First-principles data

Formula, Symmetry, System, Functional, Remark, Result, lab value
ordered LaAs0.8Sb0.2, No. 166, -, SevenNet-l3i5 (machine-learned potential), -, energy of formation -1.53 eV per atom, -
ScSb, Pm-3m, -, PET-MAD-S 1.6 (machine-learned potential), -, volume 23.9 Å³ per atom, ScSb (Fm-3m): volume 25.14 Å³/atom (diffraction)
intermetallic Cu6InSn, No. 187, "biaxial ε∥ = -1.5%, (0001) plane", PET-OMat-S (machine-learned potential), -, volume 14.1 Å³ per atom, -
LiLa2FeO6 (lithium lanthanum iron oxide), No. 148, -, mBJ, not the ground state, largest spin moment on one atom 2.404 μB, -
HgBiSb, C2/m, -, HSE06 hybrid DFT, -, calculated band gap 0.00 eV, -
InSiTe3, No. 162, -, r2SCAN+D4, doubtful: it includes the strain energy of another functional's geometry, energy of formation -0.30 eV per atom, -
intermetallic Co6PtPd, No. 225, -, PET-OMat-S (machine-learned potential), without LO-TO splitting, top optical phonon 255 cm⁻¹, -
intermetallic Mn3Co2PtRu2, No. 42, -, DFT (PBEsol), not the ground state, density 11.79 g/cm³; mean distance to the nearest neighbour 2.499 Å; lattice constant a 7.220 Å; lattice constant b 7.400 Å; lattice constant c 7.167 Å; mean distance from the Ru site to its 12 nearest neighbours 2.568 Å, -
InGeP, P3m1, +0.75% biaxial strain in the (0001) plane, PBEsol+D3(BJ), doubtful: the gap is so narrow that the bands may be crossed or inverted, calculated band gap 0.08 eV, -
C16H11BrO, P21/c, at 3 GPa, HSE06+D3, -, calculated band gap 2.48 eV, -
Ru6Cd5P (ruthenium cadmium phosphide), No. 71, -, rev-vdW-DF2, -, calculated band gap 0.00 eV, -
SrCdYTaO6, No. 216, -, DFT (PBEsol), doubtful: two programs disagree under PBEsol, mean electron mass 0.79 electron masses, -
La3AgO6 (lanthanum silver oxide), No. 10, -, vdW-DF2, -, energy of formation -3.08 eV per atom, -
Y6NiGe2, P-62m, +2% biaxial strain in the (10-10) plane, r2SCAN meta-GGA, -, calculated band gap 0.00 eV, -
hexagonal WC, -, +1.5% [11-20] uniaxial strain, r2SCAN meta-GGA, -, volume 10.5 Å³ per atom, unstrained WC (P-6m2): volume 10.38 Å³/atom (diffraction)
intermetallic CoNiCuAl2, No. 156, -, PET-OMat-S (machine-learned potential), -, volume 13.3 Å³ per atom, -
Ruddlesden–Popper Sr3Ti2O7, I4/mmm, -, r2SCAN meta-GGA, -, energy of formation -3.44 eV per atom, -
intermetallic LaGa3, No. 139, at the lattice parameters of YGa3, DFT (PBEsol), -, density of states within about 0.4 eV of the Fermi level 0.599 states/eV per atom, -
Li2YScSe4, P2/m, -, DFT-LDA, -, transverse speed of sound in a polycrystal 2.736 km/s; elastic Debye temperature 330.7 K, -
intermetallic Au2SnBi, No. 156, at the lattice parameters of Cu2SnBi, r2SCAN meta-GGA, -, mean distance to the nearest neighbour 2.652 Å; mean distance from the Au site to its 8 nearest neighbours 2.716 Å, -
Sc2O3 (scandium oxide), No. 61, "biaxial ε∥ = +3.6%, (100) plane", HSE06 hybrid DFT, doubtful: the result may have an error that comes from the set-up or the analysis, mean electron mass 2.67 electron masses, -
Rb2FeF5 (rubidium iron fluoride), No. 123, +3% [001] uniaxial strain, DFT (PBEsol), -, net moment 0.00 μB per atom, -
Na3Ga3Se4Te2, -, two-dimensional crystal, r2SCAN meta-GGA, -, mean distance to the nearest neighbour 2.551 Å; height between the outermost atoms 8.299 Å; lattice constant a 3.716 Å; lattice constant b 18.67 Å; mean distance from the Na site to its 4 nearest neighbours 3.032 Å, -
Ag3P (silver phosphide), No. 221, -, HSE06 hybrid DFT, -, bulk modulus 46 GPa, -